At the SevenNet-0+D3(BJ) (machine-learned potential) level, Y4S3O4 (Amm2) shows a lowest optical phonon at the zone centre (negative if imaginary) of 77.55 cm⁻¹.
At the LDA level, Cd2YSbO6 (R3) shows a calculated smallest direct gap of 1.937 eV.
According to HSE06, tetragonal Al4Ti2Hf (I4/mmm, #139) has a bulk modulus of 121 GPa.
At the PBEsol level, orthorhombic ScNaSeTe (I212121, #24) shows a static dielectric constant of 11.7.
At the LDA (VWN) level, BaMg3O4 (Pm-3m) (remark: doubtful: it includes the strain energy of another functional's geometry) shows an energy of mixing from MgO and BaO in the Fm-3m structure of 669.0 meV/atom.
According to PBEsol, tetragonal Li3PTe4 (I-42m, #121) (remark: doubtful: it relaxed to a cell whose proportions differ from the given one's by over 8%) has a calculated smallest direct gap of 0.883 eV.
At the DD-RSH-CAM level, rhombohedral SnMgGe2O6 (R3, #146) shows a calculated smallest direct gap of 5.380 eV.
At the r2SCAN level, rhombohedral CrMo2VO6 (R3, #146) (under 4 GPa pressure) shows a change in volume of -1.456 %.
According to HISS, orthorhombic Li3SbSe2Te2 (Cmm2, #35) (remark: doubtful) has a hole mass (harmonic mean over directions) of 1.066 m_e.
At the LDA level, tetragonal ZnZr5 (P4/mmm, #123) shows a density of states within about 0.2 eV of the Fermi level of 1.123 states/eV per atom.
According to PBEsol, orthorhombic Mo2VTa (Cmmm, #65) has a resistivity at 300 K of 7.3 μΩ cm.
At the HSE06 level, Sr2TiNbO6 (I4/m) (+1% uniaxial strain along [110]) shows a calculated band gap of 0.00 eV.
According to r2SCANh, cubic FeLaCa2O6 (Fm-3m, #225) (remark: not the ground state) has a volume of 13.7 Å³ per atom.
According to SevenNet-l3i5 (machine-learned potential), cubic AlGaCuNi (F-43m, #216) has a formation energy of -0.35 eV per atom.
At the rSCAN level, rock-salt ZrN (Fm-3m) (+4.5% shear strain between [001] and [110]) (remark: doubtful) shows an energy relative to the unstrained cell of 8.696 meV/atom.
At the evGW@r2SCAN level, tetragonal CdAg2O4 (I41/a, #88) shows a calculated band gap of 2.14 eV.
According to r2SCAN+rVV10, rhombohedral InScSb2S6 (R3m, #160) has a density of 4.269 g/cm³, a mean distance to the nearest neighbour of 2.622 Å, a lattice constant a of 3.820 Å, a lattice constant c of 55.01 Å and a mean distance from the S site to its first shell of neighbours of 2.706 Å.
According to HSE06, rhombohedral La2SbTe (R-3m, #166) (remark: without LO-TO splitting) has a highest zone-center phonon frequency of 151 cm⁻¹.
According to r2SCAN+D3(BJ), orthorhombic Cl (Cmce, #64) (under 8 GPa pressure) has a lowest optical phonon at the zone centre (negative if imaginary) of 79.18 cm⁻¹.
When unstrained SnCdCu2Te4 (I-42m) is measured, the highest zone-centre phonon is 196 cm⁻¹ (powder, Raman). According to r2SCAN, tetragonal SnCdCu2Te4 (I-42m, #121) (uniaxial ε_[001] = +1.6%, ε⊥ = 0) (remark: without LO-TO splitting) has a highest zone-center phonon frequency of 183 cm⁻¹.
According to vdW-DF2, rhombohedral Zn5CdTe6 (R3m, #160) has a formation energy of -0.50 eV per atom.
At the PBEsol level, WRu3Si4 (R3) (+2.25% shear strain between [11-20] and [1-100]) shows a calculated band gap of 0.00 eV.
At the MN15 level, orthorhombic AuCs3I2 (Immm, #71) shows a calculated band gap of 4.67 eV.
At the MACE-MPA-0 (machine-learned potential) level, tetragonal ZnPt2Sc (I4/mmm, #139) shows a shear modulus (Hill average) of 58.94 GPa, a Young's modulus (Hill average) of 158.1 GPa, an elastic constant C11 of 215.3 GPa, an elastic constant C12 of 119.1 GPa, an elastic constant C13 of 147.7 GPa and an elastic constant C33 of 243.3 GPa.